Simulation summary

Q: What does r2SCAN+rVV10 give for orthorhombic Na$_2$PtTe$_2$ (No. 71) (remark: without LO-TO splitting)?
A: The highest optical phonon frequency at Γ is 190 1/cm.

Q: What does DFT (r2SCAN) give for orthorhombic Ca(N$_3$)$_2$ (No. 70) (remark: without LO-TO splitting)?
A: The highest optical phonon frequency at Γ is 2189 1/cm.

Task: estimate the r2SCAN+rVV10 result for rhombohedral NaTaO$_3$ (No. 160) (remark: without LO-TO splitting).
Answer: highest optical phonon frequency at Γ 616 1/cm

Task: estimate the DFT (r2SCAN) result for orthorhombic Li$_4$TaAs$_3$ (No. 73) (remark: without LO-TO splitting).
Answer: highest optical phonon frequency at Γ 411 1/cm

Task: estimate the DFT (r2SCAN) result for hexagonal KMg$_2$F$_5$ (No. 189) (remark: without LO-TO splitting).
Answer: highest optical phonon frequency at Γ 557 1/cm

Q: What does r2SCAN+rVV10 give for Pb3GeS4 (P213) (remark: without LO-TO splitting)?
A: The highest optical phonon frequency at Γ is 312 1/cm.

Q: What does r2SCAN+rVV10 give for rhombohedral Na$_3$TlF$_6$ (No. 146) (remark: without LO-TO splitting)?
A: The highest optical phonon frequency at Γ is 455 1/cm.

Q: What does r2SCAN+rVV10 give for tetragonal KNa$_2$AgBr$_4$ (No. 119) (remark: without LO-TO splitting)?
A: The highest optical phonon frequency at Γ is 206 1/cm.

Q: What does r2SCAN+rVV10 give for Sb2Se2ICl (Pmn21) (remark: without LO-TO splitting)?
A: The highest optical phonon frequency at Γ is 225 1/cm.

Task: estimate the DFT (r2SCAN) result for CaSiF6 (R3, No. 146) (remark: without LO-TO splitting).
Answer: highest optical phonon frequency at Γ 746 1/cm

Q: What does DFT (r2SCAN) give for monoclinic Mg$_2$ZnAsP (No. 10) (remark: without LO-TO splitting)?
A: The highest optical phonon frequency at Γ is 356 1/cm.

Task: estimate the r2SCAN+rVV10 result for monoclinic Cd$_2$Cl$_3$ (No. 12) (remark: without LO-TO splitting).
Answer: highest optical phonon frequency at Γ 252 1/cm

Task: estimate the DFT (r2SCAN) result for hexagonal K$_2$Lu$_3$O(PO$_4$)$_3$ (No. 176) (remark: without LO-TO splitting).
Answer: highest optical phonon frequency at Γ 1150 1/cm

Task: estimate the DFT (r2SCAN) result for LiF (P63/mmc) (remark: without LO-TO splitting).
Answer: highest optical phonon frequency at Γ 659 1/cm
As measured, LiF (Fm-3m) has a highest zone-centre phonon of 305.2 cm⁻¹.

Q: What does DFT (r2SCAN) give for monoclinic LuO(OH) (No. 11) (remark: without LO-TO splitting)?
A: The highest optical phonon frequency at Γ is 3808 1/cm.

Task: estimate the DFT (r2SCAN) result for orthorhombic LiSr$_2$CuP$_2$ (No. 59) (remark: without LO-TO splitting).
Answer: highest optical phonon frequency at Γ 448 1/cm

Q: What does DFT (r2SCAN) give for KF (Pm-3m) (remark: without LO-TO splitting)?
A: The highest optical phonon frequency at Γ is 164 1/cm.
As measured, KF (Fm-3m) has a highest zone-centre phonon of 185.8 cm⁻¹.

Q: What does DFT (r2SCAN) give for cubic Na$_3$TeF (No. 221) (remark: without LO-TO splitting)?
A: The highest optical phonon frequency at Γ is 245 1/cm.

Q: What does DFT-PBEsol give for PbBeGeO4 (I-4) (remark: without LO-TO splitting)?
A: The highest optical phonon frequency at Γ is 807 1/cm.

Task: estimate the r2SCAN+D4 result for orthorhombic WO$_2$Cl$_2$ (No. 42) (remark: without LO-TO splitting).
Answer: highest optical phonon frequency at Γ 796 1/cm

Q: What does r2SCAN+rVV10 give for Rb2Te2 (Pbam) (remark: without LO-TO splitting)?
A: The highest optical phonon frequency at Γ is 165 1/cm.

Q: What does r2SCAN+rVV10 give for rhombohedral TlIBr$_2$ (No. 166) (remark: without LO-TO splitting)?
A: The highest optical phonon frequency at Γ is 166 1/cm.

Task: estimate the r2SCAN+D4 result for beta-ZnC$_2$O$_4$ (remark: without LO-TO splitting).
Answer: highest optical phonon frequency at Γ 1638 1/cm

Task: estimate the r2SCAN+rVV10 result for Ti2O3(C2O4) (P2/m) (remark: without LO-TO splitting).
Answer: highest optical phonon frequency at Γ 1599 1/cm

Task: estimate the r2SCAN+D4 result for BiSbSe2S (P3m1) (remark: without LO-TO splitting).
Answer: highest optical phonon frequency at Γ 249 1/cm

Task: estimate the DFT (r2SCAN) result for trigonal Pd$_3$P$_2$S$_8$ (No. 164) (remark: without LO-TO splitting).
Answer: highest optical phonon frequency at Γ 722 1/cm
Measurements on Pd3P2S8 (P-3m1) find a highest zone-centre phonon of 720 cm⁻¹ (Raman).

Task: estimate the r2SCAN+rVV10 result for NaTlBa2Te4 (I-42m) (remark: without LO-TO splitting).
Answer: highest optical phonon frequency at Γ 150 1/cm

Q: What does r2SCAN+rVV10 give for K3BeF5 (I4/mcm) (remark: without LO-TO splitting)?
A: The highest optical phonon frequency at Γ is 845 1/cm.

Q: What does r2SCAN+rVV10 give for orthorhombic Li$_2$MoO$_4$ (No. 31) (remark: without LO-TO splitting)?
A: The highest optical phonon frequency at Γ is 921 1/cm.

Task: estimate the DFT (r2SCAN) result for CsMgTaO4 (Pna21) (remark: without LO-TO splitting).
Answer: highest optical phonon frequency at Γ 938 1/cm

Q: What does DFT (r2SCAN) give for NaMgBN2 (I-4m2) (remark: without LO-TO splitting)?
A: The highest optical phonon frequency at Γ is 1782 1/cm.

Task: estimate the DFT (r2SCAN) result for monoclinic LiTbW$_2$O$_8$ (No. 3) (remark: without LO-TO splitting).
Answer: highest optical phonon frequency at Γ 923 1/cm